DFT results

With hybrid DFT (HSE06), we obtain for a sheet of VOBr (isotropic in-plane strain of +2%) a maximum site-projected spin moment of 1.543 μB.
With PBE0@PBE, we obtain for moschelite (HgI) (pressure: 1 GPa) a theoretical band-gap energy of 2.50 eV. In the lab, HgI (I4/mmm) shows a band gap of 2.37 eV (at 300 K, by optical absorption, on a single crystal).
Calculations on Zn2STe (space group P3m1) with DFT (PBEsol) yield a unit-cell parameter a of 4.038 Å, a unit cell dimension c of 6.646 Å, a calculated density of 5.139 g/cm^3, an average distance from each atom to its closest neighbor of 2.402 Å, a shortest Zn–neighbor distance in the first coordination shell of 2.314 Å and a longest center-to-vertex distance in the Zn coordination polyhedron of 2.628 Å.
Calculations on Mg2CdZnO4 (space group P4/mmm) (+1% biaxial strain in the (110) plane) with DFT (PBEsol) yield an atomic volume of 10.8 A^3/atom.
With PBE+D4, we obtain for zinc-blende InSb (-2% biaxial strain parallel to (111)) a strain energy Es of 7.728 meV atom⁻¹ and a mean in-plane stress σ∥ (positive = tensile) of -1.824 GPa.
Calculations on SrMg2Bi2 (space group P-3m1) with PET-MAD-S 1.6 (machine-learned potential) yield an atomic volume of 32.4 A^3/atom.
Calculations on In2GaAl4Sb7 (space group Imm2) with LAK yield a harmonic mean of the directional hole effective masses of 0.148 m_e.
With DFT (PBE), we obtain for HfSiO4 (space group F-43m) a calculated density of 3.207 g/cm^3 and an average distance from each atom to its closest neighbor of 1.684 Å. Experiment gives HfSiO4 (hafnon, zircon type, I41/amd) a density of 7 g/cm³.
With DFT (PBE), we obtain for InAl5P6 (space group P31m) a bulk elastic modulus of 79 GPa.
With DFT (PBE), we obtain for V4AlC3 MAX phase (space group P63/mmc) (+4.5% biaxial strain in the (0001) plane) an atomic volume of 11.2 A^3/atom.
Calculations on AlBNP (space group P3m1) with rSCAN yield an atomic volume of 11.4 A^3/atom.
Calculations on half-Heusler YNiSb with SevenNet-l3i5+D3(BJ) (machine-learned potential) yield a Voigt–Reuss–Hill shear modulus of 37.88 GPa, a Young's modulus (Voigt–Reuss–Hill average) of 101.9 GPa, a C11 of 184.1 GPa, a C12 of 71.97 GPa, a C44 of 28.99 GPa and a Poisson's ratio (Voigt–Reuss–Hill average) of 0.345.
Calculations on MnZn2Ta2O8 (space group C2/c) with PBE+U yield a maximum site-projected spin moment of 4.620 μB.
Calculations on velikite (Cu2HgSnS4) with DFT (PBE) yield an E_f of -0.29 eV per atom.
Calculations on Hf3TiB4 (space group Cmmm) (pressure: 12 GPa) with DFT (r2SCAN) yield an atomic volume of 12.7 A^3/atom.
Calculations on TaNbW5Mo (space group R3m) with DFT (r2SCAN) yield an atomic volume of 16.4 A^3/atom.